optB88-vdW run on Ga3AsBi2 [I-4m2, no. 119] finished: average volume per atom = 30.6 Å³ per atom
DFT-PBEsol run on hexagonal La2O3 [P-3m1], +3% uniaxial strain along [11-20] finished: average volume per atom = 16.1 Å³ per atom; vs measured: unstrained La2O3 (Ia-3): volume 18.62 Å³/atom (diffraction)
DFT-HSE06 run on In2Al5As4Sb3 [R3m] finished: average volume per atom = 27.1 Å³ per atom
DFT-r2SCAN run on Y4FeRuNi2 [I4/mmm, no. 139], -2.25% (110) biaxial strain finished: average volume per atom = 18.5 Å³ per atom
DFT-PBEsol run on YLiAu4 [R3m] finished: average volume per atom = 17.7 Å³ per atom
DFT-HSE06 run on RbZnSbCl6 [P312, no. 149] finished: average volume per atom = 31.9 Å³ per atom
DFT-PBEsol run on Ca2YS3 [P-3m1] finished: average volume per atom = 21.5 Å³ per atom
DFT-r2SCAN run on Sc2CoPt3Ag2 [Fmmm, no. 69] finished: average volume per atom = 15.9 Å³ per atom
PET-OMAD-S (machine-learned potential) run on CaTi2O4-type magnesium aluminate, +0.75% uniaxial deformation along [100] finished: average volume per atom = 8.6 Å³ per atom; vs measured: unstrained MgAl2O4 (Fd-3m): volume 9.87 Å³/atom (diffraction)
PET-OMat-S (machine-learned potential) run on LiScAlBiO6 [R3, no. 146] finished: average volume per atom = 11.4 Å³ per atom
LAK run on B1 scandium monoselenide finished: average volume per atom = 21.1 Å³ per atom; vs measured: volume 20.09 Å³/atom (diffraction)
r2SCAN+SOC run on HfSeH2 [Pmn2_1, no. 31], +1% uniaxial deformation along [100] finished: average volume per atom = 12.0 Å³ per atom
PET-OMat-S (machine-learned potential) run on Hg2STe [Pmn21], at 1.5 GPa finished: average volume per atom = 30.5 Å³ per atom
DFT-r2SCAN run on SrHg [Pm-3m, no. 221] finished: average volume per atom = 31.3 Å³ per atom; vs measured: volume 30.16 Å³/atom (diffraction)
DFT-r2SCAN run on ScAuZnAl [F-43m, no. 216] finished: average volume per atom = 16.8 Å³ per atom
r2SCAN+rVV10 run on Fe2Pd3Cu [P4/mmm] finished: average volume per atom = 13.4 Å³ per atom